DFT results

According to r²SCAN+U+rVV10, cobalt orthoborate kotoite has a theoretical VBM–CBM gap of 3.31 eV.

According to r2SCAN, Hf$_2$Zr$_3$CSb$_3$ in P6$_3$/mcm, no. 193 has a theoretical VBM–CBM gap of 0.00 eV.

According to r²SCAN+U, Ba5Mn3O12 in R-3m has a theoretical VBM–CBM gap of 0.19 eV.

At the HSE06 level, InBr (indium(I) bromide) in Cmcm, no. 63 shows a theoretical VBM–CBM gap of 1.21 eV. When it is measured, the band gap is 2.13 eV (an indirect exciton gap, at 2 K, by wavelength-modulated absorption, on a single crystal).

According to HSE06, CaO4H4(O2) in C2/m has a theoretical VBM–CBM gap of 5.31 eV.

According to DD-r²SCANH with spin-orbit coupling, BaZr(BO$_3$)$_2$ (barium zirconium borate) in R$\bar{3}$m, no. 166 has a theoretical VBM–CBM gap of 7.41 eV.

At the HSE06 level, ZnBeCr$_4$S$_8$ in F$\bar{4}$3m, no. 216 shows a theoretical VBM–CBM gap of 2.39 eV.

According to PBE0, KTeF$_5$ (potassium pentafluorotellurate) in I4mm, no. 107 has a theoretical VBM–CBM gap of 7.75 eV.

At the r²SCAN+U level, CoMnCrO$_4$ in Imma, no. 74 shows a theoretical VBM–CBM gap of 0.45 eV.

At the HSE06 level, LaBe2H7 in P1 shows a theoretical VBM–CBM gap of 3.83 eV.

According to HSE06, LiPbF3 in Pm-3m has a theoretical VBM–CBM gap of 5.27 eV.

At the r²SCAN+U level, corundum (alumina) shows a theoretical VBM–CBM gap of 7.14 eV. As measured, it has a band gap of 8.8 eV (α (sapphire)).

At the PBE level, ZrCl$_2$ (zirconium dichloride) in P6$_3$/mmc, no. 194 shows a theoretical VBM–CBM gap of 0.90 eV.

According to HSE06+D3, CsLu2BiSe6 in Cm has a theoretical VBM–CBM gap of 2.01 eV.

At the HSE06 level, Cs2CaF4 in I4/mmm shows a theoretical VBM–CBM gap of 8.19 eV.

According to PBE, cubic perovskite KMnF3 in Pm-3m has a theoretical VBM–CBM gap of 2.49 eV.

According to HSE06, double perovskite strontium aluminum tantalate has a theoretical VBM–CBM gap of 5.22 eV.

According to HSE06, V$_3$O$_7$ (trivanadium heptoxide) in Cm, no. 8 has a theoretical VBM–CBM gap of 1.45 eV.

At the r²SCANh level, YAuO2 in R-3m shows a theoretical VBM–CBM gap of 3.62 eV.

According to PBE, CsNaO in P6$_3$mc, no. 186 has a theoretical VBM–CBM gap of 1.40 eV.

At the r²SCAN+D4 level, BiNbSe$_2$Br$_5$ in F222, no. 22 shows a theoretical VBM–CBM gap of 1.39 eV.

At the r2SCAN level, double perovskite LiLa$_2$RuO$_6$ shows a theoretical VBM–CBM gap of 1.30 eV.

At the r²SCAN+U level, NaAlCrF6 in P-421m shows a theoretical VBM–CBM gap of 1.77 eV.

At the HSE06 level, CaW$_2$O$_7$ in Cmc2$_1$, no. 36 shows a theoretical VBM–CBM gap of 3.09 eV.

At the GW (G0W0 from r²SCAN) level, (AsCl$_4$)(BCl$_4$) in P$\bar{4}$2m, no. 111 (start: r²SCAN) shows a theoretical VBM–CBM gap of 3.87 eV.

At the r2SCAN level, ScCrP in Pnma shows a theoretical VBM–CBM gap of 0.00 eV.

According to r2SCAN, K$_2$FeN$_2$ in I4/mmm, no. 139 has a theoretical VBM–CBM gap of 1.25 eV.

At the DD-RSH-CAM with spin-orbit coupling level, Na$_2$LiAs in P6$_3$/mmc, no. 194 shows a theoretical VBM–CBM gap of 1.44 eV.

At the r2SCAN level, CoTeSe in Pmn2$_1$, no. 31 shows a theoretical VBM–CBM gap of 0.00 eV.

According to r²SCAN+U+rVV10, SrCaFe2O4 in P4/mmm has a theoretical VBM–CBM gap of 1.08 eV.

At the r²SCANh level, Lu$_3$TaO$_7$ in Pnma, no. 62 shows a theoretical VBM–CBM gap of 4.90 eV.

According to HSE06, Au1 Cl1 Te2 in No. 63 has a theoretical VBM–CBM gap of 0.26 eV.